Relaxed structures from a DFT study of interstitial Pd in ZrSiO4 (I41/amd)

They can include metastable forms and reference structures, such as a clean host or a free molecule. Learned potentials proposed many of the starting structures, and made any amorphous part.

A periodic cell (O64PdSi16Zr16, charge +3, atomic moments summing to 0.9 μB), relaxed in r2SCAN with forces of up to 0.35 eV/Å left:
97
Lattice="6.6226 -6.6226 5.988 6.6226 6.6226 5.988 -6.6226 -6.6226 5.988" pbc="T T T"
Pd 1.664 0.187 1.514
O -1.224 -1.735 2.667
O 1.235 -1.639 2.675
Si -0.024 -1.655 3.758
Zr 3.415 1.701 3.798
O 3.315 -0.444 4.121
O 3.351 -2.887 4.195
O 0.039 -2.87 4.816
O -0.021 -0.402 4.784
Zr 0.045 -4.97 5.22
Si 3.311 -1.634 5.247
O -2.039 -4.846 5.567
O 2.081 1.644 5.597
O 2.094 -4.972 5.679
O 4.515 -4.988 5.664
O 4.527 1.668 5.672
O -4.53 -4.988 5.862
O 2.085 -1.64 6.307
O 4.531 -1.616 6.313
Si -3.125 -4.823 6.709
Zr 6.618 -1.635 6.742
Si 3.275 1.657 6.717
Zr 6.451 4.799 6.688
Si 3.305 -4.964 6.758
Zr 0 -1.665 6.756
O 6.48 -3.738 7.108
O 6.653 2.834 7.15
O -0.027 -6.186 7.154
O 6.342 -6.209 7.243
O 0.002 -3.747 7.169
O 6.633 0.42 7.154
O -3.024 -6.186 7.73
O 3.344 -6.179 7.833
O 3.32 -3.743 7.826
O 3.276 0.444 7.795
O 3.27 2.878 7.788
O -3.177 -3.73 7.864
Si 0.015 -4.971 8.228
Si 6.418 -4.845 8.243
Zr 3.304 -1.652 8.231
Si 6.637 1.62 8.234
Zr -3.152 -8.445 8.308
Zr 3.287 -8.268 8.257
O -1.169 -8.308 8.674
O 1.238 -8.255 8.655
O 5.388 -1.686 8.677
O 7.831 -1.685 8.651
O -1.226 -1.634 8.676
O 1.22 -1.633 8.676
O 7.887 -5.06 8.987
O -1.197 -4.987 9.323
O 1.221 -4.981 9.31
O 5.405 1.648 9.269
O 7.847 1.64 9.312
O 5.379 -4.851 9.423
Si 0.051 -8.279 9.745
Si 6.619 -1.677 9.736
Si -0.003 -1.638 9.739
Zr 3.345 1.669 9.66
Zr 3.265 -4.959 9.767
Zr 9.915 1.619 9.76
O 3.265 -9.513 10.166
O 3.324 -7.059 10.166
O 3.228 -2.857 10.199
O 9.889 -2.882 10.168
O 3.353 -0.393 10.183
O 9.914 -0.443 10.164
O 0.034 -9.503 10.8
O 0.013 -7.065 10.809
O -0.024 -2.888 10.798
O 6.681 -2.914 10.797
O 6.602 -0.455 10.807
O -0.016 -0.444 10.858
Zr -0.083 -11.55 11.173
Si 3.311 -8.282 11.236
Zr 0.014 -5.005 11.219
Si 9.876 -1.658 11.226
Si 3.331 -1.622 11.23
Zr 6.565 -4.972 11.335
O 2.077 -4.983 11.665
O 4.513 -4.969 11.703
O 2.096 -8.299 12.317
O 4.539 -8.287 12.298
O 4.523 -1.737 12.323
O 11.097 -1.692 12.297
O 8.69 -1.631 12.316
O 2.063 -1.51 12.322
Si 3.284 -4.998 12.744
Zr 6.642 -1.649 12.715
O 6.632 -6.185 13.172
O 6.644 -3.749 13.18
O 3.294 -6.196 13.823
O 3.265 -3.779 13.82
Zr 3.311 -8.251 14.227
Si 6.638 -4.971 14.25
O 5.395 -4.956 15.3
O 7.837 -4.981 15.352

A periodic cell (O64PdSi16Zr16), relaxed in r2SCAN with forces of up to 0.21 eV/Å left:
97
Lattice="6.6226 -6.6226 5.988 6.6226 6.6226 5.988 -6.6226 -6.6226 5.988" pbc="T T T"
O -1.234 -1.681 2.685
O 1.207 -1.676 2.683
Si -0.017 -1.698 3.748
Zr 3.318 1.637 3.723
O 3.32 -0.45 4.145
O 3.289 -2.878 4.171
O -0.005 -2.91 4.82
O -0.028 -0.485 4.82
Zr -0.019 -4.984 5.243
Si 3.301 -1.654 5.236
O -4.558 -4.974 5.659
O -2.114 -4.973 5.671
O 2.074 -4.96 5.679
O 4.512 -4.973 5.681
O 2.086 1.382 5.698
O 4.515 1.652 5.662
O 4.524 -1.657 6.296
O 2.082 -1.648 6.308
Si -3.341 -4.971 6.733
Zr -0.005 -1.668 6.741
Zr 6.608 -1.668 6.74
Zr 6.631 4.953 6.747
Si 3.295 -4.958 6.751
Si 3.321 1.612 6.758
O -0.042 -6.174 7.166
O 6.636 -6.2 7.167
O 6.587 -3.76 7.178
O -0.019 -3.746 7.171
O 6.613 0.426 7.162
O 6.601 2.862 7.172
O -3.349 -6.184 7.816
O -3.344 -3.755 7.806
O 3.292 -3.73 7.813
O 3.345 0.417 7.848
O 3.301 2.852 7.821
O 3.332 -6.143 7.861
Zr -3.337 -8.282 8.24
Si -0.019 -4.962 8.239
Si 6.606 -4.985 8.242
Zr 3.3 -1.658 8.232
Si 6.601 1.64 8.24
Zr 3.315 -8.239 8.25
O 1.192 -8.313 8.64
O -1.193 -1.633 8.621
O 5.379 -1.601 8.609
O -1.245 -8.27 8.683
O 1.227 -1.665 8.664
O 7.828 -1.717 8.71
O -1.236 -4.995 9.306
O 1.203 -4.971 9.302
O 5.374 -5.046 9.3
O 7.818 -4.959 9.327
O 5.387 1.642 9.319
O 7.821 1.635 9.313
Si -0.007 -8.294 9.738
Zr 3.284 -4.963 9.734
Si -0.001 -1.663 9.726
Si 6.554 -1.665 9.721
Zr 3.285 1.652 9.734
Zr 9.908 1.662 9.736
O 10.214 -2.821 10.077
O 9.99 -0.41 10.111
O 3.283 -9.506 10.16
O 3.265 -7.069 10.16
O 3.319 -2.876 10.17
O 3.289 -0.44 10.167
O 6.272 -2.915 10.739
O -0.015 -9.515 10.807
O 0.008 -7.069 10.803
O -0.008 -2.888 10.792
O 6.59 -0.461 10.812
O -0.007 -0.448 10.803
Zr -0.026 -11.608 11.233
Si 3.285 -8.29 11.232
Zr 6.503 -5.057 11.224
Zr -0.021 -4.973 11.227
Si 3.289 -1.655 11.236
Si 10.041 -1.588 11.213
O 4.457 -5.027 11.641
Pd 8.305 -3.1 11.574
O 2.043 -4.947 11.656
O 2.071 -8.291 12.312
O 4.514 -8.287 12.293
O 2.067 -1.675 12.3
O 4.479 -1.604 12.341
O 11.206 -1.644 12.329
O 8.829 -1.228 12.36
Si 3.256 -4.971 12.729
Zr 6.534 -1.617 12.759
O 6.567 -6.21 13.155
O 6.437 -3.775 13.168
O 3.257 -6.186 13.794
O 3.293 -3.749 13.795
Zr 3.327 -8.272 14.21
Si 6.559 -4.99 14.23
O 5.367 -5.001 15.329
O 7.808 -4.974 15.271

A periodic cell (O64PdSi16Zr16), relaxed in r2SCAN with forces of up to 0.15 eV/Å left:
97
Lattice="6.6226 -6.6226 5.988 6.6226 6.6226 5.988 -6.6226 -6.6226 5.988" pbc="T T T"
Pd 1.53 0.075 2.207
O 1.239 -2.01 2.738
O -1.205 -1.659 2.663
Si -0.006 -1.707 3.758
Zr 3.333 1.672 3.758
O 3.381 -2.891 4.177
O 3.392 -0.445 4.176
O 0.039 -0.44 4.784
O -0.068 -2.883 4.868
Zr -0.008 -4.961 5.237
Si 3.343 -1.664 5.242
O -2.086 -4.904 5.612
O 4.488 -4.942 5.623
O -4.531 -5.003 5.689
O 2.067 -4.97 5.661
O 2.087 1.631 5.65
O 4.521 1.654 5.666
O 2.101 -1.67 6.291
O 4.545 -1.655 6.331
Si -3.267 -4.959 6.718
Si 3.293 -4.969 6.725
Zr 0.007 -1.649 6.738
Zr 6.631 -1.621 6.73
Si 3.297 1.644 6.735
Zr 6.606 4.938 6.719
O 6.282 -6.072 7.105
O 6.568 -3.675 7.124
O 6.57 2.86 7.126
O -0.022 -6.177 7.168
O -0.005 -3.739 7.174
O 6.627 0.444 7.16
O -2.983 -6.198 7.748
O 3.296 -6.19 7.798
O -3.313 -3.761 7.814
O 3.301 -3.752 7.796
O 3.304 0.428 7.81
O 3.294 2.868 7.801
Zr -3.224 -8.37 8.23
Zr 3.322 -8.283 8.229
Si -0.012 -4.957 8.239
Si 6.499 -4.836 8.234
Zr 3.32 -1.665 8.231
Si 6.612 1.666 8.227
O -1.169 -8.304 8.646
O 1.251 -8.254 8.654
O -1.214 -1.637 8.664
O 1.227 -1.649 8.655
O 5.407 -1.643 8.667
O 7.846 -1.641 8.667
O 1.212 -4.971 9.303
O -1.211 -4.921 9.335
O 5.337 -4.905 9.344
O 5.393 1.659 9.291
O 7.833 1.677 9.296
O 7.741 -4.647 9.36
Si 0.037 -8.269 9.726
Zr 3.278 -4.975 9.734
Si 0.01 -1.642 9.729
Si 6.625 -1.637 9.738
Zr 3.305 1.647 9.728
Zr 9.921 1.642 9.73
O 3.309 -9.5 10.147
O 3.319 -2.89 10.129
O 3.323 -7.064 10.155
O 9.953 -2.874 10.154
O 3.322 -0.449 10.174
O 9.937 -0.439 10.16
O 0.027 -9.486 10.789
O 0.007 -7.047 10.793
O -0.002 -2.867 10.796
O 6.599 -2.834 10.838
O 0.025 -0.434 10.817
O 6.626 -0.413 10.803
Zr -0.038 -11.565 11.211
Si 3.319 -8.286 11.226
Zr -0.01 -4.956 11.224
Zr 6.599 -4.932 11.242
Si 3.323 -1.692 11.222
Si 9.936 -1.659 11.226
O 2.08 -4.973 11.659
O 4.52 -4.997 11.662
O 2.096 -8.288 12.295
O 4.532 -8.277 12.305
O 2.101 -1.762 12.282
O 4.549 -1.718 12.287
O 8.717 -1.658 12.292
O 11.151 -1.675 12.298
Si 3.303 -5.005 12.725
Zr 6.635 -1.643 12.721
O 6.625 -6.185 13.143
O 6.635 -3.747 13.152
O 3.286 -6.218 13.797
O 3.343 -3.801 13.808
Zr 3.315 -8.287 14.223
Si 6.627 -4.971 14.22
O 5.404 -4.981 15.289
O 7.84 -4.969 15.297

A periodic cell (O64PdSi16Zr16, charge -1, atomic moments summing to 0.8 μB), relaxed in r2SCAN with forces of up to 0.21 eV/Å left:
97
Lattice="6.6226 -6.6226 5.988 6.6226 6.6226 5.988 -6.6226 -6.6226 5.988" pbc="T T T"
O -1.246 -1.66 2.672
O 1.176 -1.653 2.654
Si -0.022 -1.65 3.732
Zr 3.273 1.66 3.736
O 3.288 -2.895 4.191
O 3.349 -0.438 4.156
O 0.019 -2.87 4.796
O -0.011 -0.429 4.798
Zr 0.031 -4.952 5.22
Si 3.324 -1.652 5.228
O -4.529 -4.934 5.611
O 2.132 -4.928 5.609
O -2.126 -4.735 5.564
O 4.558 -4.973 5.664
O 2.105 1.624 5.656
O 4.54 1.645 5.669
O 4.543 -1.67 6.301
O 2.102 -1.63 6.299
Si 3.322 -4.965 6.713
Si -3.334 -4.905 6.712
Zr 6.634 -1.661 6.733
Zr 0.004 -1.647 6.716
Si 3.322 1.641 6.732
Zr 6.636 4.972 6.736
O 0.361 -6.077 7.133
O 6.631 0.426 7.144
O 6.619 -6.18 7.171
O 0.002 -3.694 7.152
O 6.643 -3.745 7.174
O 6.638 2.871 7.154
Pd -1.745 -6.565 7.401
O 3.315 -6.179 7.788
O -3.292 -3.693 7.797
O 3.307 -3.743 7.772
O 3.32 0.425 7.808
O 3.311 2.866 7.794
O -3.763 -6.046 7.872
Zr -3.356 -8.367 8.227
Zr 3.305 -8.273 8.212
Si 6.618 -4.96 8.242
Si 0.053 -4.89 8.242
Zr 3.316 -1.661 8.225
Si 6.63 1.644 8.215
O 1.222 -1.632 8.647
O -1.196 -8.584 8.716
O 1.239 -8.292 8.663
O -1.213 -1.657 8.664
O 5.408 -1.679 8.656
O 7.848 -1.624 8.651
O 5.381 -4.961 9.289
O 1.242 -4.912 9.343
O 5.412 1.648 9.276
O 7.839 1.63 9.299
O 7.793 -4.908 9.361
O -1.165 -4.845 9.356
Si 0.02 -8.346 9.734
Zr 3.314 -4.973 9.711
Si 0.012 -1.651 9.729
Si 6.629 -1.648 9.726
Zr 9.948 1.649 9.726
Zr 3.323 1.665 9.72
O 3.275 -9.47 10.11
O 3.312 -7.049 10.145
O 3.212 -2.894 10.073
O 9.938 -2.875 10.156
O 3.377 -0.459 10.192
O 9.958 -0.436 10.154
O -0.021 -7.082 10.761
O 0.031 -2.857 10.814
O 6.686 -2.882 10.774
O 0.012 -0.43 10.798
O 6.595 -0.427 10.794
O 0.084 -9.521 10.851
Zr 0.013 -11.599 11.232
Si 3.312 -8.274 11.208
Zr 0.004 -4.966 11.22
Zr 6.616 -4.963 11.221
Si 3.316 -1.735 11.208
Si 9.965 -1.656 11.221
O 4.528 -4.987 11.64
O 2.096 -4.99 11.652
O 4.526 -2.078 12.199
O 2.101 -8.265 12.289
O 4.54 -8.278 12.269
O 2.093 -1.659 12.279
O 11.19 -1.659 12.282
O 8.762 -1.647 12.296
Si 3.315 -5.003 12.716
Zr 6.657 -1.732 12.71
O 6.607 -6.22 13.15
O 6.664 -3.821 13.115
O 3.339 -6.225 13.78
O 3.266 -3.828 13.827
Zr 3.321 -8.277 14.22
Si 6.629 -5.001 14.217
O 5.415 -4.983 15.293
O 7.849 -4.998 15.28

A periodic cell (O64PdSi16Zr16, charge -1, atomic moments summing to 0.8 μB), relaxed in r2SCAN with forces of up to 0.28 eV/Å left:
97
Lattice="6.6226 -6.6226 5.988 6.6226 6.6226 5.988 -6.6226 -6.6226 5.988" pbc="T T T"
O -1.228 -1.673 2.717
O 1.212 -1.674 2.713
Si -0.009 -1.659 3.781
Zr 3.287 1.616 3.782
O 3.327 -2.894 4.172
O 3.282 -0.46 4.211
O 0 -0.439 4.847
O -0.013 -2.868 4.855
Zr -0.091 -4.957 5.271
Si 3.301 -1.692 5.263
O -4.579 -5.019 5.704
O 4.529 -5.008 5.696
O -2.168 -4.948 5.686
O 2.107 -4.742 5.725
O 2.081 1.606 5.716
O 4.514 1.628 5.713
O 2.089 -1.707 6.34
O 4.525 -1.695 6.32
Si -3.363 -4.995 6.773
Si 3.322 -4.967 6.78
Zr 0.001 -1.689 6.764
Zr 6.609 -1.681 6.784
Si 3.302 1.603 6.789
Zr 6.628 4.95 6.776
O -0.187 -6.188 7.223
O 6.612 -6.213 7.202
O -0.054 -3.755 7.206
O 6.617 -3.784 7.186
O 6.583 0.423 7.212
O 6.628 2.861 7.178
O -3.339 -6.214 7.843
O 3.269 -6.22 7.818
O -3.36 -3.778 7.838
O 3.303 0.365 7.838
O 3.359 -3.783 7.883
O 3.364 2.766 7.92
Zr 3.305 -8.367 8.271
Zr -3.321 -8.305 8.272
Si -0.061 -4.98 8.272
Si 6.605 -4.991 8.27
Zr 3.314 -1.703 8.267
Si 6.608 1.657 8.266
O 5.387 -1.783 8.617
O -1.258 -8.295 8.742
O 1.199 -8.28 8.688
O -1.194 -1.715 8.651
O 1.228 -1.693 8.691
O 7.803 -1.636 8.705
O 1.186 -4.991 9.319
O 5.384 -5.013 9.337
O 7.824 -4.977 9.343
O 5.382 1.732 9.323
O 7.839 1.656 9.321
O -1.252 -4.962 9.377
Si -0.01 -8.291 9.77
Zr 3.288 -5.011 9.756
Si 0.001 -1.685 9.752
Si 6.55 -1.65 9.777
Zr 3.303 1.604 9.773
Zr 9.941 1.645 9.751
O 9.99 -2.936 10.142
O 10.21 -0.52 10.11
O 3.269 -9.525 10.195
O 3.29 -7.085 10.195
O 3.294 -2.919 10.202
O 3.273 -0.483 10.191
O 6.022 -0.417 10.704
O 0.007 -9.521 10.833
O -0.008 -7.074 10.848
O -0.004 -2.899 10.827
O 6.549 -2.907 10.823
O -0.004 -0.458 10.815
Zr -0.014 -11.615 11.259
Si 3.287 -8.303 11.263
Zr -0.023 -4.986 11.264
Zr 6.607 -4.979 11.264
Si 10.011 -1.766 11.267
Si 3.287 -1.698 11.267
Pd 8.217 -0.326 11.397
O 2.07 -4.993 11.679
O 4.509 -5.007 11.686
O 2.076 -8.301 12.341
O 4.512 -8.304 12.329
O 2.059 -1.679 12.326
O 11.217 -1.689 12.347
O 8.877 -2.191 12.448
O 4.455 -1.749 12.388
Si 3.287 -5 12.751
Zr 6.557 -1.718 12.756
O 6.605 -6.237 13.195
O 6.605 -3.815 13.175
O 3.281 -6.212 13.825
O 3.29 -3.789 13.834
Zr 3.321 -8.314 14.25
Si 6.616 -5.012 14.254
O 5.396 -4.975 15.322
O 7.834 -5.004 15.323

A periodic cell (O64PdSi16Zr16, charge -4), relaxed in r2SCAN with forces of up to 0.23 eV/Å left:
97
Lattice="6.6226 -6.6226 5.988 6.6226 6.6226 5.988 -6.6226 -6.6226 5.988" pbc="T T T"
O 1.152 -1.645 2.646
O -1.266 -1.683 2.698
Si -0.031 -1.661 3.758
Zr 3.311 1.615 3.772
O 3.168 -2.854 4.127
O 3.323 -0.499 4.156
O -0.101 -0.436 4.804
O 0.17 -2.828 4.876
Zr -0.03 -4.985 5.224
Si 3.115 -1.719 5.428
O 2.028 -5.186 5.581
O 4.435 -4.848 5.639
O 4.543 1.688 5.562
O 2.124 1.881 5.567
O -2.133 -5.095 5.709
O -4.612 -5.013 5.701
O 4.602 -1.731 6.261
O 2.476 -3.014 6.521
Si -3.371 -5.015 6.732
Si 3.185 -4.677 6.719
Zr 0.025 -1.803 6.743
Zr 6.594 -1.651 6.708
Zr 6.584 4.906 6.746
Si 3.47 1.581 6.831
Pd 2.077 -0.183 6.926
O 6.525 -6.223 7.15
O -0.076 -3.873 7.141
O 6.818 0.403 7.074
O -0.006 -6.292 7.206
O 6.601 -3.78 7.189
O 6.503 2.829 7.158
O 3.158 -6.092 7.75
O 3.324 2.98 7.749
O -3.364 -6.217 7.831
O -3.317 -3.776 7.792
O 4.676 0.902 7.936
O 3.791 -3.887 8.091
Zr 3.267 -8.221 8.186
Si -0.003 -5.054 8.241
Si 6.601 -5.017 8.236
Si 6.29 1.563 8.222
Zr -3.348 -8.28 8.317
Zr 3.404 -1.846 8.251
O 1.191 -8.325 8.627
O -1.227 -1.725 8.648
O 5.476 -1.666 8.641
O -1.237 -8.365 8.658
O 1.206 -1.874 8.699
O 7.89 -1.701 8.697
O 7.676 1.499 9.242
O -1.216 -5.034 9.298
O 7.855 -5.016 9.262
O 1.228 -4.945 9.29
O 5.473 -5.103 9.4
Zr 3.346 1.647 9.587
O 5.45 2.14 9.59
Si -0.014 -8.328 9.716
Si -0.02 -1.721 9.734
Si 6.655 -1.687 9.733
Zr 9.78 1.66 9.723
Zr 3.362 -5.009 9.759
O 3.217 -9.518 10.14
O 3.284 -7.088 10.144
O 9.982 -2.856 10.115
O 3.318 -0.46 10.099
O 9.96 -0.444 10.109
O 3.299 -2.91 10.255
O 0.022 -7.079 10.737
O 0.015 -9.519 10.808
O -0.05 -2.905 10.842
O 6.586 -2.91 10.792
O -0.04 -0.468 10.766
O 6.551 -0.474 10.799
Zr -0.083 -11.603 11.232
Si 3.284 -8.321 11.21
Zr 0.005 -5.006 11.237
Zr 6.679 -5.002 11.23
Si 3.28 -1.63 11.238
Si 9.922 -1.646 11.193
O 2.098 -4.96 11.63
O 4.535 -4.973 11.685
O 8.672 -1.651 12.23
O 2.084 -8.309 12.296
O 4.52 -8.314 12.262
O 2.039 -1.611 12.286
O 4.495 -1.639 12.317
O 11.122 -1.599 12.289
Si 3.29 -4.974 12.724
Zr 6.581 -1.7 12.709
O 6.487 -6.211 13.21
O 6.595 -3.773 13.152
O 3.291 -6.207 13.772
O 3.23 -3.752 13.789
Zr 3.323 -8.3 14.198
Si 6.544 -4.965 14.258
O 5.302 -4.944 15.302
O 7.737 -4.934 15.35

A periodic cell (O64PdSi16Zr16, charge +2), relaxed in r2SCAN with forces of up to 0.26 eV/Å left:
97
Lattice="6.6226 -6.6226 5.988 6.6226 6.6226 5.988 -6.6226 -6.6226 5.988" pbc="T T T"
O -1.224 -1.718 2.663
O 1.223 -1.635 2.658
Si -0.015 -1.648 3.745
Zr 3.363 1.708 3.802
O 3.3 -0.429 4.109
O 3.333 -2.87 4.17
O 0.039 -2.86 4.812
O -0.026 -0.404 4.784
Zr 0.054 -4.953 5.216
Si 3.308 -1.625 5.227
O -2.022 -4.833 5.574
O 2.094 1.651 5.639
O 2.101 -4.967 5.661
O 4.524 -4.961 5.651
O 4.53 1.667 5.667
O -4.496 -4.952 5.774
O 2.088 -1.625 6.297
O 4.533 -1.615 6.292
Si 3.31 -4.958 6.741
Si -3.131 -4.817 6.697
Zr 0.003 -1.645 6.745
Zr 6.622 -1.622 6.73
Si 3.298 1.66 6.733
Zr 6.525 4.837 6.704
O -0.024 -6.169 7.149
O 6.55 -3.721 7.123
O 6.635 0.433 7.146
O 6.635 2.845 7.141
O 6.336 -6.16 7.25
O 0 -3.73 7.165
Pd -4.973 -6.327 7.459
O -3.033 -6.17 7.71
O 3.332 -6.173 7.816
O 3.307 -3.734 7.797
O 3.305 0.445 7.808
O 3.292 2.882 7.8
O -3.232 -3.722 7.854
Zr -3.207 -8.412 8.248
Zr 3.298 -8.266 8.246
Si -0.002 -4.954 8.225
Zr 3.309 -1.656 8.222
Si 6.635 1.635 8.226
Si 6.458 -4.816 8.284
O 1.232 -8.246 8.65
O -1.191 -8.292 8.658
O 5.4 -1.656 8.657
O 7.84 -1.655 8.652
O -1.221 -1.61 8.673
O 1.225 -1.627 8.669
O 7.792 -4.923 9.25
O -1.219 -4.965 9.312
O 1.209 -4.966 9.303
O 5.41 1.655 9.273
O 7.854 1.658 9.296
O 5.33 -4.838 9.39
Si 0.03 -8.265 9.727
Zr 3.262 -4.959 9.75
Si 0.004 -1.626 9.737
Si 6.623 -1.647 9.729
Zr 9.927 1.641 9.742
Zr 3.339 1.66 9.679
O 3.29 -2.869 10.137
O 3.275 -9.505 10.159
O 3.323 -7.056 10.158
O 9.911 -2.864 10.168
O 3.328 -0.413 10.195
O 9.93 -0.427 10.162
O 0.023 -9.488 10.789
O 0.005 -7.05 10.796
O -0.031 -2.874 10.789
O 6.651 -2.868 10.804
O 6.613 -0.423 10.797
O 0.015 -0.429 10.856
Zr -0.065 -11.537 11.173
Si 3.311 -8.277 11.228
Zr 0.008 -4.979 11.207
Si 3.325 -1.673 11.221
Si 9.905 -1.643 11.23
Zr 6.594 -4.95 11.278
O 2.081 -4.969 11.658
O 4.523 -4.967 11.682
O 2.095 -8.283 12.306
O 4.535 -8.288 12.297
O 2.092 -1.723 12.299
O 4.54 -1.72 12.3
O 11.126 -1.671 12.298
O 8.703 -1.625 12.308
Si 3.3 -4.99 12.728
Zr 6.638 -1.64 12.71
O 6.637 -6.174 13.154
O 6.65 -3.735 13.164
O 3.299 -6.193 13.808
O 3.302 -3.784 13.819
Zr 3.314 -8.242 14.228
Si 6.642 -4.959 14.228
O 5.407 -4.953 15.291
O 7.842 -4.97 15.329

A periodic cell (O64PdSi16Zr16, charge +1, atomic moments summing to 1 μB), relaxed in r2SCAN with forces of up to 0.24 eV/Å left:
97
Lattice="6.6226 -6.6226 5.988 6.6226 6.6226 5.988 -6.6226 -6.6226 5.988" pbc="T T T"
O 1.218 -1.769 2.676
O -1.225 -1.696 2.668
Si -0.011 -1.676 3.748
Zr 3.353 1.696 3.774
O 3.287 -0.43 4.119
O 3.343 -2.869 4.173
O 0 -2.871 4.836
O -0.001 -0.419 4.775
Zr 0.037 -4.956 5.223
Si 3.307 -1.628 5.23
O -2.023 -4.853 5.591
O 4.515 -4.938 5.638
O 2.092 1.657 5.646
O 2.097 -4.96 5.661
O -4.465 -4.881 5.671
O 4.525 1.652 5.661
O 2.088 -1.638 6.3
O 4.531 -1.61 6.296
Si 3.312 -4.953 6.736
Si -3.169 -4.849 6.699
Zr 0.001 -1.644 6.739
Zr 6.622 -1.628 6.727
Si 3.299 1.659 6.732
Zr 6.538 4.867 6.715
O 6.577 -3.715 7.133
O 6.597 2.845 7.137
O -0.004 -6.172 7.16
O 6.262 -6.14 7.215
O 0.003 -3.729 7.173
O 6.643 0.432 7.152
Pd -4.967 -6.376 7.484
O 3.315 -6.173 7.808
O -2.949 -6.14 7.753
O -3.264 -3.715 7.836
O 3.309 -3.73 7.795
O 3.301 0.445 7.81
O 3.302 2.881 7.799
Zr 3.303 -8.265 8.24
Si 0 -4.953 8.232
Zr 3.31 -1.647 8.228
Si 6.629 1.641 8.227
Zr -3.225 -8.38 8.25
Si 6.48 -4.849 8.27
O -1.191 -8.293 8.66
O 1.234 -8.259 8.654
O 7.841 -1.654 8.657
O -1.219 -1.61 8.672
O 1.223 -1.637 8.668
O 5.402 -1.645 8.655
O 1.216 -4.96 9.306
O -1.203 -4.938 9.329
O 7.776 -4.88 9.298
O 5.41 1.645 9.281
O 7.852 1.674 9.293
O 5.335 -4.853 9.377
Si 0.027 -8.27 9.729
Zr 3.277 -4.955 9.745
Si 0.005 -1.628 9.739
Si 6.621 -1.645 9.731
Zr 9.932 1.649 9.737
Zr 3.328 1.673 9.705
O 3.307 -9.48 10.142
O 3.312 -2.87 10.131
O 3.312 -7.044 10.159
O 9.922 -2.865 10.161
O 3.313 -0.419 10.193
O 9.926 -0.427 10.163
O 0.012 -9.489 10.794
O 0.009 -7.049 10.793
O -0.032 -2.869 10.794
O 6.628 -2.857 10.814
O 0.025 -0.429 10.849
O 6.622 -0.421 10.798
Zr -0.04 -11.55 11.194
Si 3.314 -8.268 11.226
Zr 0.003 -4.972 11.216
Si 3.323 -1.676 11.22
Si 9.908 -1.648 11.228
Zr 6.602 -4.951 11.253
O 4.523 -4.977 11.675
O 2.082 -4.948 11.664
O 2.093 -8.278 12.299
O 4.533 -8.269 12.3
O 2.093 -1.769 12.292
O 4.537 -1.695 12.299
O 11.125 -1.671 12.297
O 8.701 -1.638 12.302
Si 3.305 -4.982 12.73
Zr 6.631 -1.643 12.717
O 6.633 -6.177 13.146
O 6.633 -3.74 13.158
O 3.29 -6.192 13.804
O 3.337 -3.777 13.82
Zr 3.313 -8.249 14.226
Si 6.635 -4.964 14.223
O 5.41 -4.97 15.295
O 7.842 -4.966 15.31
